DFT results

Within HISS, Cs2NiPo2 in Immm is found to have a calculated smallest direct gap of 1.971 eV.

Within HSE06+D3, a 2D slab of Bi2Se2Te in R3m, no. 160 (1-layer) is found to have a calculated smallest direct gap of 1.760 eV. As measured, bulk Bi2Se2Te (alloy, R-3m) has a band gap of 0.25 eV (ARPES at 10-80 K).

Within HSE06, a (010)-oriented RuPSe surface in P21/c, no. 14 (d_slab = 11.8 Å) is found to have a calculated smallest direct gap of 0.890 eV.

Within HISS+SOC, a (010)-oriented Ca2GeS4 surface in Fddd, no. 70 (d_slab = 12.1 Å) is found to have a calculated smallest direct gap of 3.784 eV.

The (100) surface of GaAl4As4Sb in I-4m2 (4.1 Å film) was studied in HSE06, where its calculated smallest direct gap equals 2.056 eV.

Within HSE12s, cuprous oxide in Cmcm, no. 63 is found to have a calculated smallest direct gap of 2.608 eV. Experiment gives Cu2O (Pn-3m) a band gap of 2.17 eV (0 K, direct).

The (010) surface of InAlS2 in Ima2 (9.0 Å film) was studied in HSE06, where its calculated smallest direct gap equals 3.322 eV.

SrCF in C2/m was studied in HSE06, where its calculated smallest direct gap equals 5.211 eV.

Within HISS, Cs3AuGe4 in Pmmn, no. 59 is found to have a calculated smallest direct gap of 1.559 eV.

a (10-10)-oriented PbAl2ZrO6 surface in P-3m1, no. 164 (d_slab = 11.9 Å) was studied in HSE06, where its calculated smallest direct gap equals 3.126 eV.

Within r2SCAN, a (11-20)-oriented La2AsBi surface in R-3m, no. 166 (d_slab = 8.9 Å) is found to have a calculated smallest direct gap of 0.558 eV.

Within HSE06, a (11-20)-oriented SrZrPI surface in R3m, no. 160 (d_slab = 4.0 Å) is found to have a calculated smallest direct gap of 0.399 eV.

Within HSE03, a (010)-oriented ordered Cd0.8Zn0.2S0.6Se0.4 surface in Cm, no. 8 (d_slab = 4.1 Å) is found to have a calculated smallest direct gap of 2.890 eV.

a (010)-oriented Ga5AlN3Sb3 surface in Cm, no. 8 (d_slab = 11.1 Å) was studied in HSE06, where its calculated smallest direct gap equals 1.837 eV.

Within evGW0@PBEsol, a (10-10)-oriented strontium telluride surface in P63/mmc, no. 194 (d_slab = 4.0 Å) is found to have a calculated smallest direct gap of 4.104 eV. Experiment gives bulk SrTe (Fm-3m) a smallest direct gap of 3.6 eV (optical spectroscopy).

Within HSE06+D3, a sheet of InAlS3 in Cmc21 (2 layers) is found to have a calculated smallest direct gap of 3.293 eV.

A 2D slab of ordered W0.2Mo0.8S2 in Cm, no. 8 (1-layer) was studied in r2SCAN+D3(BJ), where its calculated smallest direct gap equals 1.819 eV. As measured, W0.2Mo0.8S2 (alloy, P63/mmc) has an optical gap of 1.82 eV (monolayer, PL emission energy, photoluminescence).

Within HISS, a (001)-oriented strontium hexafluorogermanate surface in Fm-3m, no. 225 (d_slab = 12.6 Å) is found to have a calculated smallest direct gap of 9.362 eV.

Within HISS+SOC, a (100)-oriented ordered Hg0.4Zn0.6S0.8Se0.2 surface in I-4m2, no. 119 (d_slab = 3.9 Å) is found to have a calculated smallest direct gap of 3.089 eV.

Within LDA, a (11-20)-oriented ordered Cd0.4Zn0.6S0.4Se0.6 surface in R3m, no. 160 (d_slab = 8.0 Å) is found to have a calculated smallest direct gap of 1.595 eV.

Within HSE12, a (001)-oriented potassium hexafluoroarsenate surface in C2/m, no. 12 (d_slab = 8.4 Å) is found to have a calculated smallest direct gap of 9.258 eV.

Within HISS+SOC, a (100)-oriented HgGeSe surface in P21/m, no. 11 (d_slab = 3.9 Å) is found to have a calculated smallest direct gap of 1.919 eV.

antiferroelectric potassium cyanide was studied in LDA, where its calculated smallest direct gap equals 4.985 eV.

Within HSE06, a (010)-oriented ordered InP0.2As0.8 surface in Imm2, no. 44 (d_slab = 10.7 Å) is found to have a calculated smallest direct gap of 1.430 eV.